DFT results

- GaAlPSb (space group R3m): PET-MAD-S 1.6 (machine-learned potential) V/N 24 Å^3/atom
- Mg3ZnGe2O8 (space group P-3m1): rigid-ion Morse (force field) V/N 11 Å^3/atom
- AlMnBi2O6 (space group R3): PET-OMat-S (machine-learned potential) V/N 12 Å^3/atom
- 1T-TaS2 (space group P-3m1): r2SCAN+D3(BJ) V/N 19 Å^3/atom; vs measured: TaS2 (Fmm2): volume = 35.06 Å³/atom (diffraction)
- NiPtV (space group Imm2): PET-OMat-S (machine-learned potential) V/N 13 Å^3/atom
- WTeS (space group C2/m): PBE+D3(BJ) V/N 21 Å^3/atom
- K2Se3 (space group Cmc21): PBE V/N 32 Å^3/atom; vs measured: volume = 30.89 Å³/atom (diffraction)
- SnGe2Si (space group I212121): GFN1-xTB (tight binding) V/N 25 Å^3/atom
- ZrCl4 (space group P2/c): LDA V/N 25 Å^3/atom; vs measured: volume = 27.82 Å³/atom (diffraction)
- PtNiGeSi (space group Pmc21): LDA V/N 14 Å^3/atom
- Al2GaSrAs (space group P3m1): SevenNet-l3i5 (machine-learned potential) V/N 24 Å^3/atom
- alpha-V2O5 (space group Pmmn): PBE+D3(BJ) V/N 13 Å^3/atom; vs measured: volume = 12.91 Å³/atom (diffraction)
- Na3LiI4 (space group Pm-3m): PBEsol V/N 31 Å^3/atom
- TiMo3N2 (space group Imm2): PET-MAD-S 1.6 (machine-learned potential) V/N 12 Å^3/atom
- WP2 (space group Cmc21): LDA V/N 14 Å^3/atom; vs measured: volume = 14.64 Å³/atom (diffraction)
- V2CaO6 (space group C2/m): CHGNet 0.3.0 (machine-learned potential) V/N 16 Å^3/atom
- InCl (space group Cmcm): PET-OMAD-S (machine-learned potential) V/N 28 Å^3/atom; vs measured: InCl (P213): volume = 29.56 Å³/atom (diffraction)
- CdMnCl4 (space group C2/m): rev-vdW-DF2 V/N 24 Å^3/atom
- InY7O12 (space group Pm): SevenNet-0 (machine-learned potential) V/N 14 Å^3/atom
- ZnCdO2 (space group P3m1): r²SCAN V/N 14 Å^3/atom
- Hg4CdSTe4 (space group Cm): LDA V/N 32 Å^3/atom
- orthorhombic tridymite (SiO2) (space group C2221): MACE-MPA-0+D3(BJ) (machine-learned potential) V/N 15 Å^3/atom; vs measured: volume = 15.08 Å³/atom (diffraction)
- Al3AgLa (space group I4mm): PBE V/N 21 Å^3/atom
- rock-salt ScN (space group Fm-3m): PBEsol V/N 11 Å^3/atom; vs measured: volume = 11.46 Å³/atom (diffraction)